Compound  Space group  System  Functional  Cell volume per atom [Å^3/atom]  observed
PdSe2  Pnnm  -  DFT (r2SCAN)  20.8  PdSe2 (Pbca): volume 21.20 Å³/atom (diffraction)
HfTi2SnC4 (hafnium titanium tin carbide)  No. 156  -  SevenNet-0 (machine-learned potential)  14.5  -
V-Mn-Os compound V2MnOs2  No. 107  -  DFT (r2SCAN)  13.0  -
GeSSe  Cc  -  PET-OMat-S (machine-learned potential)  27.9  -
TeAsCl  P63mc  +1.2% uniaxial strain along [1-100]  HSE06+D3  26.9  -
ordered In0.8Ga0.2As0.2Sb0.8  No. 160  at 3 GPa  DFT-PBEsol  30.3  -
BaSr2S3 (barium strontium sulfide)  No. 71  -  DFT-PBEsol  28.3  -
Ca-Zn-Al compound CaZnAl6  No. 123  -  hybrid DFT (HSE06)  20.0  -
ordered In0.5Ga0.5YN2  No. 160  -  DFT (r2SCAN)  15.9  -
MoO2  R3m  -  rVV10  11.5  MoO2 (P21/c): volume 10.83 Å³/atom (diffraction)
RbAlPH  No. 186  under biaxial strain of +1.5% in the (0001) plane  PET-OMAD-S (machine-learned potential)  21.7  -
Al4NPAs2  No. 111  under biaxial strain of +1% in the (001) plane  hybrid DFT (HSE06)  18.6  -